DFT results

| Crystal | Space group | System | observed | Theory | Remark | Result |
|---|---|---|---|---|---|---|
| WReO6 | - | freestanding sheet, +1.2% in-plane biaxial strain | - | PET-MAD-S 1.6 (machine-learned potential) | - | lowest optical phonon at the zone centre (negative if imaginary) 44.56 cm⁻¹ |
| K5Cl3Br2 | R-3m | +1.2% shear strain between [0001] and [11-20] | - | PET-OMAD-S (machine-learned potential) | - | energy relative to the unstrained cell 0.182 meV/atom; shear stress 0.152 GPa |
| monoclinic bismuth(III) oxide | - | (010) biaxial strain, ε = +3% | - | AM05 | - | mean electron effective mass 0.70 m_e |
| ringwoodite (magnesium orthosilicate) | - | - | Mg2SiO4 (forsterite, Pnma): band gap = 8.8 eV | hybrid DFT (HSE06) | - | computed band gap 6.9 eV |
| MgCdGa4O8 | F-43m | -1% uniaxial strain along [110] | - | DFT (PBEsol) | - | density 5.878 g/cm³; mean distance to the nearest neighbour 2.005 Å; shortest distance from Cd to its first shell of neighbours 2.101 Å; longest distance from Cd to its first shell of neighbours 2.101 Å; mean transverse strain 0.327 % |
| AuAlO2 | #166 | under 6 GPa pressure | - | revPBE+D3(BJ) | - | volume 10 Å³/atom |
| lutetium tantalate (LuTaO4) | #115 | - | - | DFT (r2SCAN) | - | lowest optical phonon at the zone centre (negative if imaginary) -166.2 cm⁻¹ |
| tetragonal bismuth chloride oxide | - | uniaxial strain ε = -1% along [001] | - | PBE+D3(BJ) | - | static dielectric constant 40 |
| Ti4S5Se3 | P3m1 | P3m1 order with 15% unlike pairs | - | GFN1-xTB (tight binding) | doubtful: it relaxed to a cell whose proportions differ from the given one's by over 8% | density of states within about 0.4 eV of the Fermi level 0.815 states/eV per atom; energy relative to the P3m1 order with 25% unlike pairs 4.216 meV/atom |
| Li4AgInSn2 | #166 | uniaxial strain ε = +0.75% along [11-20] | - | PET-OMat-S (machine-learned potential) | - | energy relative to the unstrained cell 0.079 meV/atom; uniaxial stress, positive in tension 0.210 GPa |
| InSb | P4/mmm | - | InSb (cubic, F-43m): formation enthalpy = -30.5 kJ/mol (298 K) | MACE-MPA-0 (machine-learned potential) | - | formation energy 0.1 eV/atom |
| Ag2Cu3AuSn2 | #6 | (001) biaxial strain, ε = -1% | - | CHGNet 0.3.0 (machine-learned potential) | doubtful: it relaxed to a cell whose proportions differ from the given one's by over 8% | volume 17 Å³/atom |
| GaAl2P3 | #21 | - | - | DFT (PBEsol) | - | volume 20 Å³/atom |
| matlockite-type barium hydride chloride | - | - | volume = 23.32 Å³/atom (diffraction) | RPBE | - | volume 25 Å³/atom |
| HfTiV2S8 | #35 | - | - | DFT (r2SCAN) | - | density of states within about 0.4 eV of the Fermi level 0.411 states/eV per atom; spin polarisation near the Fermi level 86.72 %; largest spin moment on one atom 1.457 μB |
| MgCuO2 | P-6m2 | - | - | TPSS | - | computed band gap 0.0 eV |
| Zr3Ti2N5 | #12 | +4.5% shear deformation between [001] and [010] | - | MACE-MPA-0 (machine-learned potential) | - | energy relative to the unstrained cell 9.866 meV/atom; shear stress 6.289 GPa |
| EuPdCd4 | Cmcm | - | - | PBE+U | - | lattice constant a 4.518 Å; lattice constant b 16.94 Å; lattice constant c 7.756 Å |
| LuNi5 | #191 | - | - | DFT (r2SCAN) | - | density of states within about 0.2 eV of the Fermi level 0.777 states/eV per atom; spin polarisation near the Fermi level -56.11 %; largest spin moment on one atom 0.481 μB |
| TiMoN2 | #194 | (0001) biaxial strain, ε = -2% | - | revPBE | - | density of states within about 0.2 eV of the Fermi level 0.568 states/eV per atom |
| ZrTe2 | - | sheet, +0.75% biaxial strain in its plane | - | DFT (PBEsol) | - | mean distance to the nearest neighbour 2.887 Å; height between the outermost atoms 3.605 Å; shortest distance from Zr to its first shell of neighbours 2.887 Å; longest distance from Zr to its first shell of neighbours 2.887 Å |
| YPt2Ga2 | I4/mmm | on the lattice of YPt2Si2 | - | DFT (PBE) | - | mean distance to the nearest neighbour 2.555 Å; mean distance from the Ga site to its 5 nearest neighbours 2.441 Å |
| zinc-blende CdSe | F-43m | at 2 GPa | CdSe (zincblende, F-43m) at ambient pressure: zone-centre TO phonon = 169 cm⁻¹ (300 K) | PBEsol+D3(BJ) | without LO-TO splitting | highest zone-center phonon frequency 200 cm-1 |
| rhodium metal (Rh) | #225 | under 3 GPa pressure | Rh (Fm-3m) at ambient pressure: volume = 13.75 Å³/atom (diffraction) | LAK | - | volume 14 Å³/atom |
| TiCo2Mn | Fm-3m | - | - | PET-OMat-S (machine-learned potential) | - | volume 12 Å³/atom |
| Cu2In2S3Se | #5 | - | - | DFT (PBEsol) | - | mean distance to the nearest neighbour 2.350 Å; lattice constant a 12.49 Å; lattice constant b 5.555 Å; lattice constant c 5.553 Å; β of the conventional cell 116.3 °; mean distance from the In site to its 4 nearest neighbours 2.518 Å |
| hcp ruthenium | - | (10-10) biaxial strain, ε = -0.8% | unstrained Ru (P63/mmc): volume = 13.55 Å³/atom (diffraction) | PET-OMat-S (machine-learned potential) | - | volume 14 Å³/atom |
| HfWO5 | #107 | - | - | PET-MAD-S 1.6 (machine-learned potential) | without LO-TO splitting | highest zone-center phonon frequency 1035 cm-1 |
| Ca3Zr3Sn2C2 | P-4m2 | - | - | RPBE | - | volume 22 Å³/atom |
| WMoTe4 | - | freestanding sheet | - | DFT (PBEsol) | - | electron affinity 3.7 eV |
| Bi2InSb3S9 | - | sheet | - | HSE06@PBE | - | computed band gap 1.3 eV |
| In2GaAlSe6 | #187 | - | - | BLYP | doubtful: it includes the strain energy of another functional's geometry | formation energy -0.5 eV/atom |